Simulation summary

cubic K2SiF6, under 9 GPa pressure by HSE06@PBE -> calculated smallest valence-to-conduction band gap at the same k-point 11.11 eV [experimental value: K2SiF6 (Fm-3m) at ambient pressure: optical gap 9.6 eV (powder, 7.3 K, exciton peak in synchrotron VUV luminescence excitation spectrum)]
Zr2VCN2 (P3m1) by PET-MAD-S 1.6 (machine-learned potential) -> volume 11 Å3/atom
YSe (Fm-3m, No. 225), in the YS lattice by AM05 (remark: without LO-TO splitting) -> maximum zone-center phonon frequency (no LO-TO splitting) 268 cm⁻¹
naquite (FeSi) by GGA-PBEsol (remark: without LO-TO splitting) -> maximum zone-center phonon frequency (no LO-TO splitting) 482 cm⁻¹ [experimental value: highest zone-centre phonon 466 cm⁻¹ (cubic, single crystal, 20 K, infrared reflectivity with Kramers-Kronig analysis)]
Hf2ZrTiN4 (I4/mmm, No. 139) by rev-vdW-DF2 -> calculated Eg 0.0 eV
hcp Sc by GGA-PBEsol (remark: without LO-TO splitting) -> maximum zone-center phonon frequency (no LO-TO splitting) 236 cm⁻¹ [experimental value: highest zone-centre phonon 230.5 cm⁻¹ (inelastic neutron scattering)]
alpha-B (R-3m), -2.4% biaxial strain in the (10-10) plane, other dimensions held by r2SCAN meta-GGA -> directionally averaged hole effective mass (harmonic mean) 0.253 m_e [experimental value: unstrained B (β-rhombohedral, R-3m): hole mass 1.8 m_e]
HfSnS4 (I-4, No. 82) by PET-OMAD-S (machine-learned potential) -> Voigt–Reuss–Hill shear modulus 7.31 GPa, VRH Young's modulus 18.27 GPa, elastic tensor component C11 19.77 GPa, elastic tensor component C12 2.64 GPa, elastic tensor component C13 12.65 GPa, elastic tensor component C33 24.96 GPa